DFT results

According to revM06, Ag2CdSnS4 [Pmn21] has a theoretical largest energy gap near the Fermi level of 2.909 eV and a theoretical energy separation between the highest filled and lowest empty states of 2.909 eV. According to DFT-r2SCAN, a neutral S vacancy (next to 2 Cd and 2 Zn) in CdZn3STe3 [Pm] (32-atom cell) has a theoretical largest energy gap near the Fermi level of 1.125 eV and a theoretical energy separation between the highest filled and lowest empty states of 1.125 eV. At the DFT-r2SCAN level, Fe substituting for Al in Sr2AlNbO6 [Fm-3m] (1 in 4) shows a theoretical largest energy gap near the Fermi level of 1.167 eV and a theoretical energy separation between the highest filled and lowest empty states of 1.167 eV. At the WC level, KRbTeF₆ [#143] shows a theoretical largest energy gap near the Fermi level of 4.777 eV and a theoretical energy separation between the highest filled and lowest empty states of 4.777 eV. At the DFT-r2SCAN level, substitutional zirconium on the titanium site (Zr_{Ti}) in TiHf₂GeO₈ [#47] (1/4 substitution) shows a theoretical largest energy gap near the Fermi level of 2.372 eV and a theoretical energy separation between the highest filled and lowest empty states of 2.372 eV. According to DFT (LDA), a neutral vacant zirconium site (Va_{Zr}) in a sheet of SnZrS₄ (supercell size: 36 atoms) has a theoretical largest energy gap near the Fermi level of 1.183 eV and a theoretical energy separation between the highest filled and lowest empty states of 1.183 eV. At the r²SCAN+D3(BJ) level, a neutral Ga vacancy (next to 1 In and 3 Se) in InGa3Se3S [R3m] (32-atom cell) shows a theoretical largest energy gap near the Fermi level of 0.755 eV and a theoretical energy separation between the highest filled and lowest empty states of 0.000 eV. According to DFT-HSE06, a neutral vacant beryllium site (Va_{Be}) in zinc blende BePo (supercell size: 32 atoms) has a theoretical largest energy gap near the Fermi level of 2.033 eV and a theoretical energy separation between the highest filled and lowest empty states of 0.000 eV. At the r²SCAN0 level, Sb substituting for Se in Mg2SeTe [P4/mmm] (6.25% Sb) shows a theoretical largest energy gap near the Fermi level of 1.645 eV, a theoretical energy separation between the highest filled and lowest empty states of 1.645 eV, a total spin magnetic moment of the cell of 1 μB and a maximum atom-resolved spin moment of 0.449 μB. At the HSE06+D3(BJ) level, substitutional tellurium on the sulfur site (Te_{S}) (next to 3 Ga) in AlGa₇Se₆S₂ [#156] (1/6 substitution) shows a theoretical largest energy gap near the Fermi level of 1.596 eV and a theoretical energy separation between the highest filled and lowest empty states of 1.596 eV. According to DFT-r2SCAN, substitutional copper on the zinc site (Cu_{Zn}) in ZnBe₃Se₄ [#215] (1/8 substitution) has a theoretical largest energy gap near the Fermi level of 2.876 eV and a theoretical energy separation between the highest filled and lowest empty states of 0.000 eV. At the DFT-HSE06 level, substitutional silicon on the gallium site (Si_{Ga}) (site 4 of 4) in AlGa₄P₄Sb [#8] (1/12 substitution) shows a theoretical largest energy gap near the Fermi level of 1.212 eV and a theoretical energy separation between the highest filled and lowest empty states of 0.000 eV. According to DFT-HSE06, substitutional iron on the cadmium site (Fe_{Cd}) in orthorhombic CdP₂ (1/8 substitution) has a theoretical largest energy gap near the Fermi level of 1.822 eV, a theoretical energy separation between the highest filled and lowest empty states of 1.822 eV, a total spin magnetic moment of the cell of 4 μB and a maximum atom-resolved spin moment of 3.545 μB. Experiment gives undoped CdP2 (phase not stated) a band gap of 1.93 eV (approximate). At the r²SCANh level, InScSe₂ [#166] shows a theoretical largest energy gap near the Fermi level of 0.794 eV and a theoretical energy separation between the highest filled and lowest empty states of 0.794 eV. At the MS1 level, a neutral hydrogen interstitial (Hᵢ) in antifluorite Rb₂O [#225] (supercell size: 24 atoms) shows a theoretical largest energy gap near the Fermi level of 1.274 eV and a theoretical energy separation between the highest filled and lowest empty states of 0.000 eV. According to DFT-HSE06, a neutral O vacancy (site 1 of 2) in CdO [Pmmn] (24-atom cell) has a theoretical largest energy gap near the Fermi level of 0.969 eV and a theoretical energy separation between the highest filled and lowest empty states of 0.969 eV. Measurements on undoped CdO (rock-salt, Fm-3m) find a band gap of 0.8 eV (298 K, indirect). At the r²SCAN+rVV10 level, substitutional rhenium on the niobium site (Re_{Nb}) in scheelite NbLaO₄ (1/8 substitution) shows a theoretical largest energy gap near the Fermi level of 2.470 eV and a theoretical energy separation between the highest filled and lowest empty states of 1.301 eV. Measurements on undoped NbLaO4 (monoclinic fergusonite, C2/c) find a band gap of 4.35 eV (powder, UV-vis diffuse reflectance). According to DFT-HSE06, a neutral rhodium-on-manganese antisite defect (Rh_{Mn}) in SnRhMnTi [#216] (supercell size: 32 atoms) has a theoretical largest energy gap near the Fermi level of 0.378 eV and a theoretical energy separation between the highest filled and lowest empty states of 0.378 eV. At the B3LYP level, substitutional tin on the germanium site (Sn_{Ge}) in AlSr₂GeAs [#2] (1/6 substitution) shows a theoretical largest energy gap near the Fermi level of 1.007 eV and a theoretical energy separation between the highest filled and lowest empty states of 1.007 eV. At the r²SCAN+D3(BJ)-ATM level, substitutional mercury on the cadmium site (Hg_{Cd}) in wurtzite-stannite CdCu₂SiS₄ (1/4 substitution) shows a theoretical largest energy gap near the Fermi level of 1.142 eV and a theoretical energy separation between the highest filled and lowest empty states of 1.142 eV. In experiments on undoped CdCu2SiS4 (orthorhombic, Pmn21), the band gap is 2.45 eV. At the DFT (LDA) level, In3GaAl4N8 [Pm] shows a theoretical largest energy gap near the Fermi level of 1.648 eV and a theoretical energy separation between the highest filled and lowest empty states of 1.648 eV. At the HISS level, a 2D sheet of PtSe₂Br₂ shows a theoretical largest energy gap near the Fermi level of 1.577 eV and a theoretical energy separation between the highest filled and lowest empty states of 1.577 eV. At the DFT-PBEsol level, PbBPO5 [P3121] shows a theoretical largest energy gap near the Fermi level of 4.395 eV and a theoretical energy separation between the highest filled and lowest empty states of 4.395 eV. According to DD-r²SCANH, Te substituting for Se in plumboselite (Pb3SeO5) [Cmc21] (1 in 4) has a theoretical largest energy gap near the Fermi level of 4.102 eV and a theoretical energy separation between the highest filled and lowest empty states of 4.102 eV.